With DFT-r2SCAN, we obtain for tenorite (copper(II) oxide) (remark: in its own antiferromagnetic order) a magnetic moment per atom of 0.00 μB per atom.
Calculations on C15 CaAl2 (space group Fd-3m) with DFT-r2SCAN yield a unit-cell edge length a of 7.967 Å. As measured, it has a = 8.04 Å (C15 (Cu2Mg type), diffraction).
Calculations on filled skutterudite PrRu4P12 with DFT-HSE06 yield a formation enthalpy of -0.83 eV per atom.
With r2SCAN+rVV10, we obtain for trinickel phosphide (Ni3P) (space group I-4) a spin moment per Ni atom of 0.00 μB.
With RPA, we obtain for C15 ZrCo2 (space group Fd-3m) (on the r2SCAN structure) a cohesive energy (Ec) of 5.01 eV per atom.
Calculations on europium titanium oxide (EuTiO3) (space group Pm-3m) with HSE06+D3 yield a theoretical energy gap of 0.60 eV.
Calculations on CsCl-type TiFe with PET-OMATPES (a learned potential that was trained on r2SCAN), at its own relaxed structure and not DFT's yield a volume of 12.7 Å³ per atom. Experiment gives it a volume of 13.18 Å³/atom (diffraction).
Calculations on alpha-germanium with DFT-PBE (remark: the same as without the splitting, since it has no polar mode) yield a highest Γ-point phonon frequency including LO-TO splitting of 272 cm^-1. In the lab, it shows a zone-centre LO phonon of 38 meV (n-type and p-type, same value, electron tunneling spectroscopy).
With r2SCAN0, we obtain for LuCoC2 (space group Amm2) a formation enthalpy of -0.23 eV per atom.
With PBE+D3, we obtain for Mn4Nb2O9 (space group P-3c1) (remark: D3 may have made this false; in its own antiferromagnetic order) a magnetic moment per atom of 0.00 μB per atom.
Calculations on hP12-tungsten diboride (space group P6_3/mmc) with DFT-HSE06 yield a unit-cell edge length a of 3.007 Å and a lattice parameter c of 13.884 Å. In the lab, WB2 (P63/mmc) shows a = 2.983, c = 13.879 Å (hexagonal).
Calculations on CuSe3Br (space group Pmna) with B3LYP yield a formation enthalpy of -0.22 eV per atom.